[DFT-PBEsol] α-caesium lead iodide: volume per atom = 49.1 Å³/atom; vs experiment: CsPbI3 (Pnma): volume = 44.51 Å³/atom (295 K, diffraction)